r²SCAN predicts that tetragonal Y$_{3}$InAs$_{3}$ (space group P4/nmm, no. 129) has a cell volume per atom of 24.9 Å3/atom.
r²SCAN gives G-lanthanum pyrosilicate (space group P2$_{1}$/c, no. 14) a cell volume per atom of 14.3 Å3/atom. Experiment gives La2Si2O7 (P-1) a volume of 13.17 Å³/atom (diffraction).
r²SCAN gives ScMo2N4 (space group P63/mmc) a cell volume per atom of 10.0 Å3/atom.
r²SCAN gives orthorhombic CsKLa$_{2}$Th$_{2}$Ti$_{2}$O$_{12}$ (space group Pmma, no. 51) a cell volume per atom of 15.7 Å3/atom.